{"compound": "Cd2WMoN4", "space_group": "#187", "method": "AM05", "electronic DOS in a window of about ±0.2 eV centered on the Fermi energy [states/eV per atom]": 0.121}
{"compound": "copper manganite", "space_group": "#227", "system": "spins parallel", "method": "PBEsol", "V/N [Å3/atom]": 9.6, "experimental value": "CuMn2O4 (Fd-3m): volume = 10.25 Å³/atom (diffraction)"}